Calculated properties

trigonal NbNi2TiZn2 (P-3m1, trigonal)
functional: DFT-HSE06
remark: without LO-TO splitting
highest-frequency Γ mode without LO–TO splitting: 311 cm^-1

2H-NbS2, +3% [11-20] uniaxial strain, lateral dimensions fixed
functional: GFN1-xTB (tight binding)
remark: doubtful: it relaxed to a cell whose proportions differ from the given one's by over 8%; without LO-TO splitting
highest-frequency Γ mode without LO–TO splitting: 338 cm^-1
observed: unstrained NbS2 (3-layer polytype, R3m): highest zone-centre phonon 450 cm⁻¹ (Raman spectroscopy)

orthorhombic CaLi2Rb2Se4Zn (C222, orthorhombic)
functional: r2SCAN+D3(BJ)-ATM
remark: without LO-TO splitting
highest-frequency Γ mode without LO–TO splitting: 407 cm^-1

MnTiF6 (Fm-3m), -1% uniaxial strain along [111]
functional: DFT-r2SCAN
remark: without LO-TO splitting
highest-frequency Γ mode without LO–TO splitting: 641 cm^-1

orthorhombic As2SSc3 (Immm, orthorhombic), under an applied pressure of 15 GPa
functional: DFT-r2SCAN
remark: without LO-TO splitting
highest-frequency Γ mode without LO–TO splitting: 356 cm^-1

rhombohedral Cd2Li2PSb (R3m, rhombohedral)
functional: DFT-r2SCAN
remark: without LO-TO splitting
highest-frequency Γ mode without LO–TO splitting: 305 cm^-1

tetragonal AgAuIr2Sn8 (I4/mmm, tetragonal), shear strain of +4.5% between the [001] and [100] directions
functional: DFT-r2SCAN
remark: without LO-TO splitting
highest-frequency Γ mode without LO–TO splitting: 169 cm^-1

hexagonal Ag5Sn (P-62m, hexagonal)
functional: DFT-HSE06
remark: without LO-TO splitting
highest-frequency Γ mode without LO–TO splitting: 152 cm^-1